{"compound": "tetragonal CaYCu4Si4", "space_group": "P4/mmm", "method": "r²SCAN", "atomic volume [Å³ per atom]": 16}
{"compound": "cubic LiCu2", "space_group": "Fd-3m", "method": "r²SCAN", "atomic volume [Å³ per atom]": 13}
{"compound": "hexagonal ErNi4B", "space_group": "P6/mmm", "method": "r²SCAN", "atomic volume [Å³ per atom]": 12}
{"compound": "Lu2Ni2Hg", "space_group": "Cmmm", "method": "r²SCAN", "atomic volume [Å³ per atom]": 19}
{"compound": "tetragonal BaInSb", "space_group": "P4/nmm", "method": "r2SCAN+rVV10", "atomic volume [Å³ per atom]": 40}
{"compound": "gadolinium aluminum garnet (GAG)", "method": "r²SCAN", "atomic volume [Å³ per atom]": 11}
{"compound": "Ca4Bi6O13", "space_group": "Amm2", "method": "HSE", "atomic volume [Å³ per atom]": 16}
{"compound": "orthorhombic Ni3RhGe2", "space_group": "Pmc2_1", "method": "r²SCAN", "atomic volume [Å³ per atom]": 12}
{"compound": "orthorhombic TiSe5", "space_group": "Cmcm", "method": "r2SCAN+rVV10", "atomic volume [Å³ per atom]": 24}
{"compound": "orthorhombic FePt15Se16", "space_group": "Fmm2", "method": "r²SCAN", "atomic volume [Å³ per atom]": 22}
{"compound": "tetragonal Fe3Pt4Cu", "space_group": "P4/mmm", "method": "r²SCAN", "atomic volume [Å³ per atom]": 14}
{"compound": "trigonal Sm2CuIn3", "space_group": "P3m1", "method": "r²SCAN", "atomic volume [Å³ per atom]": 25}
{"compound": "tetragonal Sr2V5O9", "space_group": "P4/mmm", "method": "r²SCAN", "atomic volume [Å³ per atom]": 11}
{"compound": "monoclinic Y2NiGa", "space_group": "P2_1/m", "method": "r2SCAN+rVV10", "atomic volume [Å³ per atom]": 22}
{"compound": "monoclinic YCu2ScTe4", "space_group": "P2/m", "method": "r2SCAN+rVV10", "atomic volume [Å³ per atom]": 27}
{"compound": "monoclinic La2O(CN2)2", "space_group": "C2/c", "method": "r2SCAN+rVV10", "atomic volume [Å³ per atom]": 14, "experiment": "volume 13.86 Å³/atom (diffraction)"}
{"compound": "orthorhombic ScIn2", "space_group": "Cmmm", "method": "r²SCAN", "atomic volume [Å³ per atom]": 23}
{"compound": "monoclinic Al35WN36", "space_group": "Cm", "method": "r²SCAN", "atomic volume [Å³ per atom]": 11}
{"compound": "orthorhombic Ca2GdO3", "space_group": "Immm", "method": "r2SCAN+rVV10", "atomic volume [Å³ per atom]": 14}
{"compound": "Ti2AgBe2", "space_group": "P4/mbm", "system": "no spin", "method": "r²SCAN", "atomic volume [Å³ per atom]": 13}
{"compound": "cubic ordered Mg0.25Zn0.75S", "space_group": "P-43m", "method": "r2SCAN+rVV10", "atomic volume [Å³ per atom]": 20}
{"compound": "monoclinic Zn16Ti5Ge3O32", "space_group": "C2/m", "system": "spin-restricted", "method": "r2SCANh", "atomic volume [Å³ per atom]": 11}
{"compound": "orthorhombic TaRh", "space_group": "Pmma", "method": "r²SCAN", "atomic volume [Å³ per atom]": 16}
{"compound": "tetragonal LaFeAsO (lanthanum iron arsenide oxide)", "space_group": "P4/nmm", "method": "r²SCAN", "atomic volume [Å³ per atom]": 18, "experiment": "volume 17.79 Å³/atom (diffraction)"}